Simulation summary

HSE06 predicts that Ta2GaC MAX phase (space group P63/mmc) (+2.4% biaxial strain in the (0001) plane, other dimensions held) has a lowest zone-center optical phonon frequency (negative if imaginary) of 59.72 1/cm.
r2SCAN gives CsNbO₃ (space group P4mm) (remark: without LO-TO splitting) a highest-frequency Γ mode without LO–TO splitting of 867 1/cm.
WC gives Au₃Cd (space group Pm-3m) an electronic density of states near the Fermi level (within about 0.2 eV) of 0.319 states/eV per atom.
CHGNet 0.3.0 (machine-learned potential) predicts that NaLiCuPS₄ (space group I-4) has an average volume per atom of 20.3 A^3/atom.
PBEsol+D3(BJ) predicts that MgZnTe₂ (space group P-4m2) (-1.2% axial strain in the [001] direction) has an average volume per atom of 29.3 A^3/atom.
rigid-ion Morse (force field) gives ZrO2 (space group P42/nmc) (at 5 GPa) (remark: doubtful) an average volume per atom of 10.8 A^3/atom. Experimentally, ZrO2 (P42/nmc) at ambient pressure has a volume of 11.13 Å³/atom (diffraction).
MN12-SX gives NaSe (space group Cmce) a computed direct gap Eg,dir of 2.214 eV.
HSE06 gives TiTa₂W (space group P4/mmm) (at the lattice parameters of TiTa₂Cr) an electronic density of states near the Fermi level (within about 0.2 eV) of 1.045 states/eV per atom and an average vF of 4.706 10⁵ m/s.